First-principles data

TASK gives CsRbCd2As2 (P-3m1) a calculated minimum direct band gap of 0.747 eV.
HSE predicts that AlPSe4 (I-4) (on the lattice of AlPS4) has a calculated minimum direct band gap of 2.431 eV.
HSE gives LuScNb2O8 (Cm) a calculated minimum direct band gap of 5.393 eV.
HSE predicts that BaMgAsH (P3m1) (constrained to the BaMgSbH lattice) has a calculated minimum direct band gap of 2.244 eV.
RS-DDH gives LuScO3 (P21/m) a calculated minimum direct band gap of 6.350 eV.
HSE predicts that MgZnSi2N4 (I-4) has a calculated minimum direct band gap of 4.942 eV.
r²SCAN predicts that Cu2InScSe3S (P1) has a calculated minimum direct band gap of 1.213 eV.
MS0 predicts that Fr4AgBr3 (Cmmm) has a calculated minimum direct band gap of 2.511 eV.
HISS predicts that Rb2TeO3 (P321) (-1.5% biaxial strain in the (0001) plane) has a calculated minimum direct band gap of 5.495 eV, a ΔE vs. the undeformed cell of 1.908 meV per atom and a mean in-plane stress (negative in compression) of -0.911 GPa.
WC predicts that CsLiTa2O6 (Pmm2) has a calculated minimum direct band gap of 2.353 eV.
HISS gives InGaPSb (P3m1) ([0001]–[1-100] shear strain: +6.75%) a calculated minimum direct band gap of 0.895 eV, a ΔE vs. the undeformed cell of 11.55 meV per atom and a τ of 2.038 GPa.
revPBE0 gives BaLaS2F (P4/nmm) (under biaxial strain of -1% in the (100) plane) a calculated minimum direct band gap of 2.112 eV, a ΔE vs. the undeformed cell of 1.632 meV per atom and a mean in-plane stress (negative in compression) of -0.987 GPa.
HSE predicts that Ba2TiSnO6 (Fm-3m) (at p = 6 GPa) has a calculated minimum direct band gap of 4.944 eV.
evGW@r²SCAN predicts that BaHfAs2O8 (C2/m) has a calculated minimum direct band gap of 7.796 eV.
HISS predicts that Na2AlGaS4 (I-4) has a calculated minimum direct band gap of 4.841 eV.
HSE gives RbScO2 (P63/mmc) (at p = 6 GPa) a calculated minimum direct band gap of 5.622 eV.
RS-DDH gives ZnTe (F-43m) (+2.4% uniaxial strain along [110]) a calculated minimum direct band gap of 1.909 eV. Experimentally, unstrained ZnTe (F-43m) has a band gap of 2.39 eV (2 K).
HISS predicts that chalcopyrite AgInSe2 (I-42d) has a calculated minimum direct band gap of 1.307 eV. Measurements on it find a band gap of 1.2 eV (powder, optical band gap).
DD-RSH-CAM gives Sc4La3GaO12 (P-1) a calculated minimum direct band gap of 5.981 eV.
optB88-vdW gives MgSiO3 (Ibam) ([001]–[010] shear strain: +1.12%) a calculated minimum direct band gap of 4.734 eV. Experiment gives unstrained MgSiO3 (enstatite, Pbca) a band gap of 8.8 eV (300 K, normal-incidence specular reflectance).
HSE gives MgAl2Se4 (I-42m) a calculated minimum direct band gap of 3.150 eV.
HSE predicts that SnCd4Se5 (I-4) (+3% biaxial strain in the (001) plane) has a calculated minimum direct band gap of 2.091 eV.
DD-r²SCANH predicts that In4Si3GeO14 (Pm) has a calculated minimum direct band gap of 5.582 eV.
HSE predicts that cubic ZrO2 (Fm-3m) has a calculated minimum direct band gap of 5.395 eV. In the lab, ZrO2 (monoclinic, P21/c) shows a smallest direct gap of 5.3 eV (electron energy loss spectroscopy).
r²SCAN gives Al2B4N5Sb (R3) (on the lattice of Al2B4N5As) a calculated minimum direct band gap of 3.155 eV.
HSE predicts that Sc2MgSe4 (R3m) has a calculated minimum direct band gap of 2.348 eV. Measurements on Sc2MgSe4 (Fd-3m) find a band gap of 2.3 eV (powder, optical absorption).
DD-r²SCANH gives Lu2Hf2O7 (C2/m) a calculated minimum direct band gap of 7.311 eV.
HSE gives HgZn4Te5 (R3m) (at p = 1.5 GPa) a calculated minimum direct band gap of 1.396 eV.
HSE gives double perovskite Cs2NaScBr6 (Fm-3m) a calculated minimum direct band gap of 4.597 eV.
GW (G₀W₀@r²SCAN) gives CuHg2ScSe4 (I-4) (constrained to the CuHg2AlSe4 lattice) a calculated minimum direct band gap of 1.266 eV.
HSE gives LiBSe2 (I-42d) (at p = 4.5 GPa) a calculated minimum direct band gap of 2.508 eV.
HSE06@PBE gives vacancy-ordered double perovskite Rb2PdBr6 a calculated minimum direct band gap of 1.465 eV.